First-principles data

r2SCAN predicts that Zn16Si7CO40 (Cm, monoclinic) has a G of 32 GPa and an elastic modulus of 88 GPa.
r2SCAN gives BaCaSn2 (Amm2, orthorhombic) a G of 19 GPa and an elastic modulus of 48 GPa.
r2SCAN predicts that Hf5NiAs3 (P63/mcm, hexagonal) has a G of 73 GPa and an elastic modulus of 188 GPa.
r2SCAN predicts that Ba6RhAu3 (P21/c, monoclinic) has a G of 8 GPa and an elastic modulus of 21 GPa.
r2SCAN predicts that SrHgAs2O7 (P-1, triclinic) has a G of 26 GPa and an elastic modulus of 71 GPa.
r2SCAN predicts that DyCdIn (P-62m, hexagonal) has a G of 44 GPa and an elastic modulus of 109 GPa.
r2SCAN+rVV10 predicts that CdGa4Sb4Se (Cm, monoclinic) has a G of 30 GPa and an elastic modulus of 75 GPa.
r2SCAN+rVV10 predicts that VTe4 (P4/mcc, tetragonal) has a G of 21 GPa and an elastic modulus of 54 GPa.
r2SCAN gives 1:2 ordered perovskite Ba3MgNb2O9 a G of 88 GPa and an elastic modulus of 218 GPa.
r2SCAN+rVV10 predicts that Mg4VO5 (I4/m, tetragonal) has a G of 131 GPa and an elastic modulus of 314 GPa.
r2SCAN predicts that MnZn5 (P-62m, hexagonal) has a G of 51 GPa and an elastic modulus of 130 GPa.
r2SCAN predicts that arsenopyrite-type FeAsSe has a G of 108 GPa and an elastic modulus of 255 GPa.
r2SCAN predicts that In(OH)3 (R-3) has a G of 44 GPa and an elastic modulus of 111 GPa.
r2SCAN predicts that LiZr3Te6 (P-3m1, trigonal) has a G of 19 GPa and an elastic modulus of 45 GPa.
r2SCAN gives MgHf3N4 (R-3m, rhombohedral) a G of 157 GPa and an elastic modulus of 385 GPa.
r2SCAN gives Ti2Nb3Mo4 (P-3m1, trigonal) a G of 44 GPa and an elastic modulus of 124 GPa.
r2SCAN gives MnPd3Pt4 (I4/mmm, tetragonal) a G of 71 GPa and an elastic modulus of 191 GPa.
r2SCAN predicts that Mg2GaSbO6 (R3) has a G of 97 GPa and an elastic modulus of 247 GPa.
r2SCAN predicts that V3C (C2221, orthorhombic) has a G of 99 GPa and an elastic modulus of 259 GPa.
r2SCAN predicts that Sr7Nb6O21 (R-3) has a G of 74 GPa and an elastic modulus of 189 GPa.
r2SCAN+rVV10 predicts that Cs2Pt3Se4 (Fmmm, orthorhombic) has a G of 11 GPa and an elastic modulus of 28 GPa.
r2SCAN+rVV10 gives CaNi4Sn2 (I4/mcm, tetragonal) a G of 37 GPa and an elastic modulus of 100 GPa.
r2SCAN predicts that NiAl31O48 (P1) has a G of 133 GPa and an elastic modulus of 340 GPa.
r2SCAN+rVV10 gives NaTaSe2 (P63/mmc) a G of 49 GPa and an elastic modulus of 121 GPa.
r2SCAN predicts that WFe3Ni12 (P4/mmm, tetragonal) has a G of 105 GPa and an elastic modulus of 272 GPa.
r2SCAN predicts that MoFe2B4 (Immm) has a G of 193 GPa and an elastic modulus of 465 GPa. As measured, it has a Young's modulus of 404 GPa (nanoindentation).
r2SCAN predicts that alpha-NaFeO2-type KCeS2 has a G of 25 GPa and an elastic modulus of 63 GPa.
r2SCAN gives Zr5TcZn4 (P4/mmm, tetragonal) a G of 59 GPa and an elastic modulus of 152 GPa.
r2SCAN predicts that La2Pd15Ag2 (R-3m) has a G of 39 GPa and an elastic modulus of 107 GPa.
r2SCAN gives Zr3Tc2Al (P4/mmm, tetragonal) a G of 71 GPa and an elastic modulus of 184 GPa.
r2SCAN+rVV10 gives Ho4OsTe (Pnma, orthorhombic) a G of 34 GPa and an elastic modulus of 87 GPa.
r2SCAN+rVV10 gives BaAg5 (P6/mmm, hexagonal) a G of 18 GPa and an elastic modulus of 50 GPa.